First-principles data

Compound & Space group & Case & Theory & Remark & Result & experiment \\
\hline
InZnScO4 & R3m & under +3% of biaxial strain in the (0001) plane & r2SCAN0 & - & calculated widest band gap in the vicinity of the Fermi level 4.346 eV; calculated occupied-unoccupied gap 4.346 eV & - \\
ferroelectric orthorhombic hafnium(IV) oxide & - & - & BLYP & - & calculated widest band gap in the vicinity of the Fermi level 4.574 eV; calculated occupied-unoccupied gap 4.574 eV & HfO2 (phase not stated): band gap 6.0 eV \\
cubic boron monoarsenide & - & - & GGA-PBEsol & - & E_f -0.03 eV per atom & - \\
BaSi6N8O & Imm2 & V_Si^0 center (next to 4 N), 32-atom cell & r²SCAN & - & average outward displacement of the defect's nearest neighbors 0.151 Å; largest displacement of a host atom 0.436 Å & - \\
Fe4MoHf & P6_3mc & - & GGA-PBEsol & doubtful & net spin moment 0.19 μB/atom & - \\
WIrO4 & P21/c & (001) surface, 7.8 Å film & MACE-MPA-0 (machine-learned potential) & - & surface energy 1.24 J m-2 & - \\
tellurium & Pm-3m & (001)-oriented surface, 16.0 Å film & r²SCAN & - & E_vac − EF 4.74 eV & Te (P3121): work function 4.7 eV (polycrystal, preferred literature value) \\
Al3Ga2InSb6 & C2 & - & PBE+D3 & doubtful: it includes the strain energy of another functional's geometry & E_f -0.15 eV per atom & - \\
TiNiGe2 & Pmn21 & (100) surface, 3.9 Å film & PET-OMat-S (machine-learned potential) & - & surface energy 1.04 J m-2 & - \\
ordered In0.5Al0.5P0.5Sb0.5 & P-4m2 & In_Sb^0 center, 32-atom cell, from the pure elements & MACE-MPA-0 (machine-learned potential) & - & E_form 1.13 eV & - \\
silver tetrachloroaluminate & C2/m & two-dimensional crystal, 2 layers & rev-vdW-DF2 & - & CBM depth below vacuum 3.68 eV & - \\
PtOsO4 & Cmmm & - & MACE-MPA-0 (machine-learned potential) & - & minimum optical phonon frequency ω_min at the Γ point (imaginary modes negative) 99.31 cm-1 & - \\
germanium & - & (001)-oriented surface, 10.1 Å film, hydrogen-capped & GGA-PBE & - & VBM depth below vacuum 4.78 eV & - \\
ordered Ta0.5Nb0.5N & P-6m2 & (11-20)-oriented surface, 4.4 Å film & GGA-PBEsol & doubtful: it includes the strain energy of another functional's geometry & surface energy 3.49 J m-2 & - \\
strontium magnesium tungstate & I4/m & (100)-oriented surface, 8.4 Å film & SevenNet-0 (machine-learned potential) & - & surface energy 1.22 J m-2 & - \\
PdAs2 & Pa-3 & - & PET-OMAD-S (machine-learned potential) & - & average volume per atom 17.9 Å3/atom & volume 17.81 Å³/atom (diffraction) \\
theta-tantalum(III) nitride & P-6m2 & (11-20)-oriented surface, 4.4 Å film & GGA-PBEsol & - & E_vac − EF 4.22 eV & TaN (phase not stated): work function 4.3 eV (film, approximate, gate metal) \\
ordered Sn0.25Si0.25Ge0.5 & P3m1 & - & PET-OMat-S (machine-learned potential) & - & average volume per atom 25.8 Å3/atom & - \\
RuCoPtNi & P4mm & (110) surface, 5.6 Å film & r²SCAN & doubtful & net spin moment 1.02 μB/atom & - \\
ordered RuGe0.5Si0.5 & P2_1 & - & GGA-PBEsol & - & E_f -0.49 eV per atom & - \\
V2NbWO8 & Pmmm & - & GGA-PBE & - & average volume per atom 11.1 Å3/atom & - \\
SnHfO4 & I41md & (110) surface, 9.7 Å film & revPBE & doubtful: it includes the strain energy of another functional's geometry & surface energy 1.03 J m-2 & - \\
matlockite-type samarium oxide chloride & - & - & PBE+U & - & highest spin moment of any atom 4.904 μB & - \\
In4NP2As & R3m & (11-20)-oriented surface, 4.1 Å film & DFT-LDA & - & VBM depth below vacuum 5.41 eV & - \\